Calculated properties

According to DFT-HSE06, Ra₂AcSbO₆ (space group R3̄, #148) has a volume of 17.2 Å^3/atom.
According to DFT-r2SCAN, Yb₄ScAlSi₄ (space group P4/m, #83) has a volume of 21.2 Å^3/atom.
At the DFT-r2SCAN level, CsReF₆ (space group P1̄, #2) shows a volume of 17.9 Å^3/atom. As measured, CsReF6 (R-3) has a volume of 18.11 Å³/atom (diffraction).
At the r2SCAN+rVV10 level, CsAgTe₂ (space group P4/nmm, #129) shows a volume of 35.4 Å^3/atom.
According to r2SCAN+rVV10, Lu₂Cd₃S₆ (space group C2/m, #12) has a volume of 21.9 Å^3/atom.
At the DFT-PBEsol level, Mn5Si3-type Zr₅Si₃ (space group P6₃/mcm, #193) shows a volume of 18.8 Å^3/atom. Measurements on it find a volume of 18.71 Å³/atom (diffraction).
According to r2SCAN+rVV10, Fr2YBr5 (space group P4/mmm) has a volume of 42.9 Å^3/atom.
At the DFT-PBEsol level, BaGa2GeSe6 (space group P1) shows a volume of 26.1 Å^3/atom.
According to r2SCAN+rVV10, CsHgBr₃ (space group Pm3̄m, #221) has a volume of 34.2 Å^3/atom. When it is measured, the volume is 38.42 Å³/atom (diffraction).
At the HSEsol level, InI (indium monoiodide) (space group Pm3̄m, #221) shows a volume of 35.1 Å^3/atom. Measurements on InI (Cmcm) find a volume of 37.35 Å³/atom (diffraction).
At the DFT-PBE level, FeOBr (iron(III) oxide bromide) (space group I2₁2₁2₁, #24) shows a volume of 29.1 Å^3/atom.
According to DFT-r2SCAN, Ag₇O₄ (space group R3̄m, #166) has a volume of 18.4 Å^3/atom.
According to DFT-r2SCAN, Hf3Ag4Sn4 (space group P-43m) has a volume of 23.8 Å^3/atom.
According to DFT-r2SCAN, UPtSn (space group F-43m) has a volume of 24.7 Å^3/atom. Experimentally, it has a volume of 24.14 Å³/atom (diffraction).
At the DFT-r2SCAN level, Ca₂NiFeO₄ (space group I4/mmm, #139) shows a volume of 11.6 Å^3/atom.
According to DFT-r2SCAN, O3-NaTiO₂ has a volume of 10.6 Å^3/atom.
At the DFT-PBE level, CoFeSc2O6 (space group R3) shows a volume of 10.6 Å^3/atom.
At the DFT-r2SCAN level, Sr₂Lu₆O₁₁ (space group C2/m, #12) shows a volume of 14.2 Å^3/atom.
At the DFT-r2SCAN level, CoPd₄ (space group I4/m, #87) shows a volume of 14.4 Å^3/atom.
According to DFT-r2SCAN, Na₂MgMnSe₄ (space group C2/m, #12) has a volume of 21.6 Å^3/atom.
According to DFT-r2SCAN, CaSc2ZrO6 (space group R3) has a volume of 12.5 Å^3/atom.
At the DFT-r2SCAN level, TlGaMo2O8 (space group P-3m1) shows a volume of 17.0 Å^3/atom.
According to DFT-r2SCAN, CaMn₂Al₂ (space group Immm, #71) has a volume of 19.5 Å^3/atom.
At the DFT-r2SCAN level, LuOCl (lutetium oxide chloride) (space group R3̄m, #166) shows a volume of 18.8 Å^3/atom.
According to DFT-HSE06, LiBeAsO₃ (space group P1̄, #2) has a volume of 12.5 Å^3/atom.
At the DFT-r2SCAN level, Pb₂BrClF₂ (space group P4/nmm, #129) (spin-unpolarized) shows a volume of 21.5 Å^3/atom.
At the r2SCAN+U level, FeO (iron monoxide) (space group Cmcm, #63) shows a volume of 10.2 Å^3/atom. Experimentally, FeO (R-3m) has a volume of 10.05 Å³/atom (10 K, diffraction).
At the DFT-r2SCAN level, LaNiGa2 (space group Cmmm) shows a volume of 19.7 Å^3/atom.
At the r2SCAN+U level, LiFe(AsO₄)Cl (space group P2₁/m, #11) shows a volume of 13.5 Å^3/atom.
At the r2SCAN+D4 level, (C₄H₄N₂)(C₂I₂) (space group C2/m, #12) shows a volume of 15.9 Å^3/atom.
According to DFT-PBE, ZrNiB₄ (space group P6̄2m, #189) has a volume of 9.2 Å^3/atom.
At the DFT-r2SCAN level, vacancy-ordered double perovskite cesium hexachloroplatinate(IV) shows a volume of 30.7 Å^3/atom. As measured, it has a volume of 29.35 Å³/atom (diffraction).